According to PBEsol, Ba3O2Se (P-3m1) has a B_0 of 60 GPa.

According to r2SCAN+SOC, HfV3CN3 (Amm2) (using the HfNb3CN3 cell parameters) has an electronic DOS in a window of about ±0.2 eV centered on the Fermi energy of 0.382 states/eV per atom.

According to r²SCAN, BeMgZn2S4 (P-42m) (-1% (100) biaxial strain) (remark: without LO-TO splitting) has a highest Γ-point phonon frequency of 492 cm⁻¹.

According to PET-MAD-S 1.6 (machine-learned potential), Ag3AuSe2 (R32) (+2% uniaxial strain along [11-20]) has a volume of 22 A^3/atom. In experiments on unstrained Ag3AuSe2 (I4132), the volume is 20.62 Å³/atom (diffraction).

At the LDA level, ordered Sn0.4Ge0.6 (C2/m) shows an electronic DOS in a window of about ±0.4 eV centered on the Fermi energy of 0.079 states/eV per atom.

According to PBEsol, ordered Si0.25Sn0.25Ge0.5O2 (Imm2) has a softest optical mode frequency at q = 0 (negative if unstable) of 126.9 cm⁻¹, an ε_∞ (isotropic average) of 4.306, a κ_l,avg (300 K) of 17.87 W m-1 K-1, a lattice thermal conductivity (κ_xx + κ_yy + κ_zz)/3 at 300 K with one isotope per element of 18.44 W m-1 K-1 and a directionally averaged long-wavelength refractive index of 2.075.

According to PBEsol, BeO (I4/m) (remark: without LO-TO splitting) has a highest Γ-point phonon frequency of 1039 cm⁻¹. In the lab, BeO (bromellite, P63mc) shows a highest zone-centre phonon of 1097 cm⁻¹ (Raman).

At the MGGAC level, ordered In0.5Ga0.5N (P-4m2) (pressure: 10 GPa) shows a calculated smallest valence-to-conduction band gap at the same k-point of 1.061 eV. In experiments on In0.5Ga0.5N (alloy, wurtzite, P63mc), the band gap is 1.75 eV (film, 295 K, optical absorption).